DFT results

crystal & symmetry & case & method & remark & result & experimental value \\
\hline
HfTa2Si6 & #21 & - & DFT (r2SCAN) & - & E_f -0.46 eV/atom & - \\
GaAlInP3 & #8 & - & DFT-PBEsol & - & harmonic average of the effective mass of holes over crystal directions 0.245 mₑ; energy per atom referenced to the P3m1-ordered phase with 33% unlike pairs -7.406 meV atom⁻¹ & - \\
HfZrSe4 & - & isolated sheet, +2% biaxial strain in its plane & DFT (r2SCAN) & - & calculated minimum direct energy gap 1.089 eV & - \\
CaCu5-type lanthanum pentanickel & - & +1% biaxial strain in the (0001) plane, other dimensions held & DFT-PBEsol & - & average nearest-neighbor distance 2.500 Å; shortest La–neighbor distance in the first coordination shell 2.866 Å; d_max from La to its first coordination shell 3.162 Å & - \\
willemite-II trisilicon tetranitride & #220 & - & DFT-PBE & doubtful: the k-points may have missed a band edge, or a crossing of bands & CBM effective mass 0.83 mₑ & Si3N4 (amorphous): electron mass = 0.5 m_e (film, approximate value) \\
cupric sulfide (CuS) & #131 & - & DFT (r2SCAN) & without LO-TO splitting & highest optical phonon frequency at Γ 344 cm⁻¹ & CuS (P63/mmc): highest zone-centre phonon = 475 cm⁻¹ (film, Raman spectroscopy) \\
NaFeMnO4 & #74 & +1.5% uniaxial strain along [001], other dimensions held & PET-OMat-S (machine-learned potential) & - & total energy per atom referenced to zero strain 1.301 meV atom⁻¹; axial stress under uniaxial loading (tensile positive) 2.395 GPa & - \\
Ba4HfO6 & R-3c & +1% biaxial strain in the (0001) plane, other dimensions held & DFT-PBE & doubtful & total energy per atom referenced to zero strain 1.755 meV atom⁻¹ & - \\